Ce1 O6 Zr2 (Pmmn, No. 59) by r²SCAN+rVV10 → self-trapping energy of the hole polaron 0.55 eV, STH level depth 1.74 eV
B1 Cu1 S1 Se1 (I212121, No. 24) by hybrid DFT (HSE06) → calculated minimum direct band gap 2.58 eV
F6 Li1 V1(01-12) surface (R-3, No. 148) by r²SCAN+rVV10 → VBM depth below vacuum (semi-local functional) 10.61 eV, semi-local DFT electron affinity (EA) 7.00 eV
Ge1 La3(110) surface (Pm-3m, No. 221) by DFT-PBE → surface formation energy 0.65 J/m²
Nb2 O11 P2 Sr1 (R32, No. 155) by DFT (r2SCAN) → formation enthalpy -2.84 eV atom⁻¹
crystal of GeO2 with aluminum doping of 10^15 per cm³, thermally annealed at 1000 °C following 1050 °C growth at anion share 1 under hydrogen at 10^0 bar by HSE (33% exact exchange) with charged-cell correction (remark: hydrogen from H2 or its compound with the anion, whichever gives it the lower chemical potential) → acceptor level EA 0.692 eV
Ag1 S6 Ta1 Ti2 (R-3, No. 148) by r²SCAN+rVV10 → volume 19.3 Å³ per atom
MoO3-II (P21/m, No. 11) by hybrid DFT (HSE06) → calculated minimum direct band gap 4.23 eV; vs experimental value: MoO3 (orthorhombic alpha-MoO3, Pnma): smallest direct gap = 3.2 eV (nanostructure, diffuse reflectance spectroscopy)
Os2 Re2 W1 (R-3m, No. 166) by DFT (r2SCAN) → formation enthalpy 0.04 eV atom⁻¹
N2 Th1 Zn1 (R-3m, No. 166) by HSE06+D3 → volume 17.7 Å³ per atom
SnSe with 10^16.3 sodium dopant atoms per cubic centimetre, synthesized at 300 °C with the anion share set to 1 by VASP (PBEsol with hybrid band edges) (remark: in holes, at the solubility limit) → log₁₀(doping limit/cm⁻³) 19.42
Ba4 Pd1 Pt3 (P-3m1, No. 164) by DFT (r2SCAN) → density 8.41 g/cm^3, cohesive energy 4.47 eV atom⁻¹, Fermi-level density of states 0.24 per eV per atom